Calculated properties

According to r2SCAN+rVV10, Mo3Sb7 (space group Im-3m) has a V/N of 22 A^3/atom. At the MS2 level, V2CAs MAX phase shows a magnetization M of 0.0 Bohr magnetons per atom. Experimentally, Bi12TiO20 (I23) has a C11 of 112 GPa (295 K, piezoelectric resonance) and a C12 of 28 GPa (295 K). At the r2SCAN0 level, sillenite-type Bi12TiO20 shows a modulus of elasticity in shear (isotropic) of 31.2 GPa, a Young's modulus of a randomly oriented polycrystal of 80.6 GPa, a Poisson's ratio (polycrystalline average) of 0.292, an elastic stiffness coefficient c11 of 135 GPa, an elastic stiffness coefficient c12 of 29.3 GPa and an elastic stiffness coefficient c13 of 29.3 GPa. In experiments on Nb4AlC3 (P63/mmc), a = 3.13, c = 24.12 Å. At the BLYP level, Nb4AlC3 MAX phase shows a cell parameter a of 3.192 Å and a length of lattice vector c of 24.470 Å. According to B3LYP, TaCl5 (space group C2/m) (remark: it relaxed far from the starting structure) has a computed band-gap energy of 4.5 eV. According to DFT-HSE06, barium zinc oxysulfide (space group Cmcm, #63) (at the r2SCAN geometry) has a computed Eg (direct) of 3.69 eV. In experiments on Cu3Au (Pm-3m), the Debye temperature is 285 K (calorimetric, low-temperature limit). According to DFT-PBE, L12 Cu3Au has a longitudinal velocity of sound of 4.13 km s⁻¹, a transverse sound velocity of 1.96 km s⁻¹ and a characteristic Debye temperature Θ of 273 K. At the r2SCAN+D4 level, europium palladium silicide (EuPd2Si2) (space group I4/mmm, #139) (remark: in its own antiferromagnetic order) shows a magnetization M of 0.0 Bohr magnetons per atom.